Crystal  Symmetry  Method  Result  experiment
Ag2Nb2N3F3  C2  PBEsol  arithmetic mean of the Voigt and Reuss shear moduli 20.50 GPa; E_VRH 57.84 GPa; highest phonon frequency at q = 0 for the cell used in the calculation 965.0 1/cm; Poisson's ratio (Voigt–Reuss–Hill average) 0.411; longitudinal sound speed in the polycrystalline material 4.554 km s⁻¹; polycrystalline transverse sound velocity 1.773 km s⁻¹  -
TiO2 (anatase)  -  MACE-MPA-0 (machine-learned potential)  arithmetic mean of the Voigt and Reuss shear moduli 55.70 GPa; E_VRH 151.2 GPa; elastic stiffness c11 287.4 GPa; elastic stiffness c12 160.2 GPa; elastic stiffness c13 137.1 GPa; elastic stiffness c33 190.7 GPa  TiO2 (phase not stated): Young's modulus = 282 GPa; TiO2 (rutile, P42/mnm): shear modulus = 115 GPa
Ag2Na3F5  Immm, No. 71  SevenNet-0 (machine-learned potential)  arithmetic mean of the Voigt and Reuss shear moduli 14.76 GPa; E_VRH 39.75 GPa  -
rock-salt MgO  -  revPBE+D3(BJ)  arithmetic mean of the Voigt and Reuss shear moduli 136.2 GPa; E_VRH 316.1 GPa; elastic stiffness c11 308.0 GPa; elastic stiffness c12 79.11 GPa; elastic stiffness c44 152.9 GPa; Poisson's ratio (Voigt–Reuss–Hill average) 0.161  shear modulus = 128 GPa (cubic, polycrystal, 293 K), Young's modulus = 294.7 GPa (ceramic, 298 K, density 3.506 g/cm3), C11 = 289 GPa (single crystal, 293 K), C12 = 93 GPa (periclase, single crystal, 298 K, adiabatic), C44 = 155 GPa (periclase, single crystal, 298 K, adiabatic), Poisson's ratio = 0.18 (295 K, Voigt-Reuss-Hill average of measured elastic constants)